Calculated properties

chalcopyrite AgInS2 (space group I-42d)
functional: WC
elastic constant C44: 20.44 GPa
Poisson's ratio (Hill average): 0.399
longitudinal speed of sound in a polycrystal: 4.144 km/s
transverse speed of sound in a polycrystal: 1.702 km/s
elastic Debye temperature: 198.3 K
measured: Debye temperature 201 K (chalcopyrite)

TiO2-II (space group Pbcn), barium at the titanium position (Ba_Ti), 1/16 substitution
functional: DFT-r2SCAN
mean distance from the doped site to its 6 nearest neighbours: 2.590 Å
change in volume per atom: 5.222 %

hexagonal Mg2RhAl3 intermetallic (space group P63/mmc)
functional: DFT-PBEsol
elastic constant C33: 190.0 GPa
elastic constant C44: 53.43 GPa
Poisson's ratio (Hill average): 0.277
longitudinal speed of sound in a polycrystal: 6.499 km/s
transverse speed of sound in a polycrystal: 3.610 km/s
elastic Debye temperature: 468.9 K

tetragonal titanium copper antimonide (TiCu2Sb) (space group P4/mmm)
functional: DFT (LDA)
density of states within about 0.4 eV of the Fermi level: 0.501 states/eV per atom

tetragonal MnAu9Ag2 intermetallic (space group P4/mmm), neutral manganese on the gold site (Mn_Au) (site 3 of 4), pure-element reservoirs, 24-atom supercell
functional: PET-OMat-S (machine-learned potential)
remark: not the ground state
formation energy: 0.0 eV

YPt2Sn intermetallic, (10-10) film, thickness t ≈ 12 Å
functional: optPBE-vdW
density of states within about 0.2 eV of the Fermi level: 0.489 states/eV per atom

monoclinic MoVSeTe3 (space group C2/m), sheet, 1 ML
functional: rVV10
mean distance to the nearest neighbour: 2.635 Å
height between the outermost atoms: 3.680 Å
lattice constant a: 3.529 Å
lattice constant b: 6.163 Å

Sc4IrZn3 (space group P4/mmm), W substituting for Sc, 1 in 16
functional: DFT-HSE06
remark: doubtful: it includes the strain energy of another functional's geometry
substitution energy: 2.5 eV

orthorhombic niobium cobalt boride (NbCoB2) (space group Pnma)
functional: DFT-PBEsol
density of states within about 0.4 eV of the Fermi level: 0.537 states/eV per atom

trigonal RbAg3CdC6N6 (space group P312), neutral lithium at an interstitial site (Li_i), pure-element reservoirs, 34-atom supercell
functional: PET-OMat-S+D3(BJ) (machine-learned potential)
formation energy: -1.5 eV

Ru2NiCu (space group P4/mmm), neutral Ru-on-Cu antisite, 36-atom cell, from the pure elements
functional: DFT-PBEsol
formation energy: -0.3 eV

B-type Y2O3
functional: SevenNet-0 (machine-learned potential)
formation energy: -3.5 eV per atom
measured: Y2O3 (cubic, Ia-3): formation enthalpy -455.4 kcal/mol (298 K)

Zr3AlC2 MAX phase, mercury at the aluminum position (Hg_Al), 1/6 substitution
functional: DFT-r2SCAN
density of states within about 0.4 eV of the Fermi level: 0.309 states/eV per atom

trigonal titanium cobalt nickel silicide (Ti2Co2NiSi4) (space group P-3m1)
functional: DFT-r2SCAN
density of states within about 0.2 eV of the Fermi level: 0.479 states/eV per atom

body-centered cubic Na, (111) facet, 14.5 Å thin film
functional: DFT-PBEsol
surface energy: 0.3 J/m²
measured: Na (Im-3m): mean surface energy 0.234 J/m² (estimated from the liquid's surface energy at the melting point)

tetragonal lanthanum zinc oxide (La2ZnO2) (space group I4/mmm)
functional: DFT-r2SCAN
density of states within about 0.4 eV of the Fermi level: 0.508 states/eV per atom

tetragonal CoPt6Sn intermetallic (space group P4/mmm), neutral carbon at an interstitial site (C_i), 32 atoms per supercell
functional: DFT-r2SCAN
remark: doubtful
net spin moment of the cell: 1.325 μB

rhombohedral RhCo3 intermetallic (space group R-3m), nickel at the cobalt position (Ni_Co) (site 4 of 4), 4.17% Ni doping
functional: DFT-r2SCAN
density of states within about 0.4 eV of the Fermi level: 0.889 states/eV per atom
spin polarisation near the Fermi level: -59.97 %
net spin moment of the cell: 49.74 μB
largest spin moment on one atom: 2.125 μB

hexagonal VW2CN2 (space group P-6m2), (11-20) facet, 5.7 Å thin film
functional: DFT-HSE06
calculated band gap: 0.0 eV

tetragonal KHI2 (space group I4/mcm), (100) facet, 3.9 Å thin film
functional: DFT-HSE06
distance between the film's outermost nuclei: 2.160 Å
shortest distance between two atoms: 1.911 Å

triclinic scandium gold oxide (Sc3AuO6) (space group P-1), (100) facet, 9.6 Å thin film
functional: DFT-HSE06
ionization potential: 6.6 eV

delta1-MoN, zinc at the molybdenum position (Zn_Mo), 12.5% Zn doping
functional: DFT-r2SCAN
density of states within about 0.4 eV of the Fermi level: 0.418 states/eV per atom

orthorhombic NaNpCO5 (space group Pmn21)
functional: DFT-HSE06
net magnetic moment: 0.2 μB per atom

tetragonal MnRh2In intermetallic (space group P4/mmm), neutral manganese on the indium site (Mn_In), 32-atom simulation cell, -1% equibiaxial strain parallel to (001)
functional: PBEsol+DMFT
largest lasting moment of a d shell in the paramagnet: 3.980 μB
largest instantaneous moment of a d shell: 4.079 μB